At the PBE0 level, S substituting for O (S_O) (site 3 of 7) in ordered Ge0.2Si0.8O2 [Cm, no. 8] (1 in 20) shows a calculated largest gap near E_F of 6.304 eV and a calculated E_LUMO − E_HOMO of 6.304 eV.

At the HSE level, neutral interstitial K (K_i) in K2Li2PbO4 [C2/m, no. 12] (27-atom cell) shows a calculated largest gap near E_F of 2.399 eV and a calculated E_LUMO − E_HOMO of 0.000 eV.

According to HSE, Sb substituting for Pb (8-fold site) in PbZrO3 [Pbam] (1 in 8) has a calculated largest gap near E_F of 2.653 eV and a calculated E_LUMO − E_HOMO of 0.000 eV.

At the GGA-PBEsol level, Y3SbO7 [Cmcm, no. 63] shows a calculated largest gap near E_F of 3.036 eV and a calculated E_LUMO − E_HOMO of 3.036 eV.

At the r²SCAN+rVV10 level, Bi substituting for Mn in TlCuMnSe2 [I-4m2] (1 in 5) (remark: not the ground state) shows a calculated largest gap near E_F of 0.475 eV and a calculated E_LUMO − E_HOMO of 0.475 eV.

At the GGA-PBEsol level, Tl2CN2 [P-1, no. 2] shows a calculated largest gap near E_F of 1.526 eV and a calculated E_LUMO − E_HOMO of 1.526 eV.

In experiments on undoped Zn2SiO4 (willemite, R-3), the band gap is 5.4 eV. At the GGA-PBEsol level, Ge substituting for Zn (Ge_Zn) in Zn2SiO4 [I-42d, no. 122] (1 in 8) shows a calculated largest gap near E_F of 1.814 eV and a calculated E_LUMO − E_HOMO of 1.814 eV.

At the HSE level, a sheet of CoTeMoO6 shows a calculated largest gap near E_F of 3.456 eV, a calculated E_LUMO − E_HOMO of 3.456 eV and a largest local spin magnetic moment μ_spin of 2.708 μ_B.

At the HSE level, P substituting for O (P_O) (next to 1 O) in LuO2 [C2/m, no. 12] (1 in 16) shows a calculated largest gap near E_F of 2.036 eV, a calculated E_LUMO − E_HOMO of 1.393 eV, a total spin moment m_s of the cell of 1 μ_B and a largest local spin magnetic moment μ_spin of 0.155 μ_B.

As measured, undoped SiTe (amorphous) has an optical gap of 1.24 eV (mobility edge to mobility edge transition, pump-probe reflectivity). According to HLE17, Ga substituting for Si (Ga_Si) in SiTe [Cmc21, no. 36] (1 in 24) has a calculated largest gap near E_F of 0.414 eV and a calculated E_LUMO − E_HOMO of 0.000 eV.

According to HISS+SOC, Hg3Zn3S4Se2 [Cm] has a calculated largest gap near E_F of 1.628 eV and a calculated E_LUMO − E_HOMO of 1.628 eV.

Experiment gives AlSb (F-43m) a band gap of 1.58 eV (sphalerite, 300 K, indirect). At the r²SCAN+SOC level, AlSb shows a calculated largest gap near E_F of 1.280 eV and a calculated E_LUMO − E_HOMO of 1.280 eV.

According to r²SCAN50, Sb substituting for S (Sb_S) in Ba2SH2 [P-3m1, no. 164] (1 in 6) (remark: doubtful) has a calculated largest gap near E_F of 3.259 eV and a calculated E_LUMO − E_HOMO of 3.259 eV.

According to DFT-LDA, a neutral O vacancy (V_O) (next to 1 Ag, 2 Pt and 1 Sc) in ScAgPtO4 [Imma, no. 74] (28-atom cell) has a calculated largest gap near E_F of 0.356 eV and a calculated E_LUMO − E_HOMO of 0.356 eV.

At the LC-ωPBE level, Mn substituting for Pt (Mn_Pt) in PtN2 [Pa-3, no. 205] (25% Mn) shows a calculated largest gap near E_F of 3.158 eV, a calculated E_LUMO − E_HOMO of 3.158 eV, a total spin moment m_s of the cell of 3 μ_B and a largest local spin magnetic moment μ_spin of 3.198 μ_B.

At the HSE level, Cd substituting for Ga (Cd_Ga) (site 3 of 4) in ordered Ga0.8Al0.2P0.4Sb0.6 [R3m, no. 160] (1 in 16) shows a calculated largest gap near E_F of 0.406 eV and a calculated E_LUMO − E_HOMO of 0.000 eV.

According to r²SCANh, RbScF2Cl2 [P4/mmm] has a calculated largest gap near E_F of 5.798 eV and a calculated E_LUMO − E_HOMO of 5.798 eV.

Experimentally, undoped MoO3 (Pnma) has an optical gap of 3.05 eV (direct edge, optical spectra). According to GW (G₀W₀@r²SCAN), Zn substituting for Mo in MoO3-II [P21/m] (12.5% Zn) has a calculated largest gap near E_F of 1.360 eV and a calculated E_LUMO − E_HOMO of 1.055 eV.

According to DD-r²SCANH, ordered FrCl0.25Br0.75 [Pm-3m, no. 221] has a calculated largest gap near E_F of 6.948 eV and a calculated E_LUMO − E_HOMO of 6.948 eV.

At the DD-PBE0 level, NaBa3SbO6 [R-3c, no. 167] shows a calculated largest gap near E_F of 5.631 eV and a calculated E_LUMO − E_HOMO of 5.631 eV.

When undoped CuSiO3 (dehydrated dioptase, R-3) is measured, the band gap is 3.52 eV (powder, 300 K, UV-VIS reflectance). At the HSE06+D3(BJ) level, Li substituting for Si in CuSiO3 [Pmma] (12.5% Li) (remark: not the ground state) shows a calculated largest gap near E_F of 1.190 eV, a total spin moment m_s of the cell of 5 μ_B and a largest local spin magnetic moment μ_spin of 0.762 μ_B.

According to CAM-B3LYP, pseudo-hollandite TlCr5Se8 has a calculated largest gap near E_F of 3.175 eV, a calculated E_LUMO − E_HOMO of 3.175 eV and a largest local spin magnetic moment μ_spin of 3.121 μ_B.

At the LC-ωPBE level, In substituting for Al (In_Al) in MgAl2O4 spinel (1 in 16) shows a calculated largest gap near E_F of 12.19 eV and a calculated E_LUMO − E_HOMO of 12.19 eV.

At the evGW@r²SCAN level, a neutral Se-on-Te antisite defect (Se_Te) in CdZn2SeTe2 [C222, no. 21] (24-atom cell) shows a calculated largest gap near E_F of 0.770 eV and a calculated E_LUMO − E_HOMO of 0.770 eV.